First-principles data

At the PET-OMAD-S (machine-learned potential) level, N6 Nb5 in P6$_{3}$/mcm (+2.4% uniaxial strain along [11-20]) shows a cell volume per atom of 11.0 Å³/atom. In experiments on unstrained N6 Nb5 (P63/mcm), the volume is 11.02 Å³/atom (diffraction).